DFT results

[r²SCAN+U] Sr2MnWO6 [P21/c]: largest on-site spin moment (sphere-integrated) = 4.20 Bohr magnetons, relative energy of the lowest-lying non-altermagnetic spin structure (lowest altermagnet taken as zero) = -2.6 meV per magnetic atom [lab value: ordered moment 4.54 μB (for Mn, 2.4 K, neutron powder diffraction)]
[r²SCAN+U] VSb2O5 [Pnma]: largest on-site spin moment (sphere-integrated) = 0.69 Bohr magnetons, relative energy of the lowest-lying non-altermagnetic spin structure (lowest altermagnet taken as zero) = -0.3 meV per magnetic atom
[r2SCAN meta-GGA] Nb3Mn8Ru [P3m1]: largest on-site spin moment (sphere-integrated) = 3.05 Bohr magnetons
[r²SCAN+rVV10] hexagonal Rb3Nb2Br9 [P63/mmc, No. 194]: largest on-site spin moment (sphere-integrated) = 0.59 Bohr magnetons, relative energy of the lowest-lying non-altermagnetic spin structure (lowest altermagnet taken as zero) = -169 meV per magnetic atom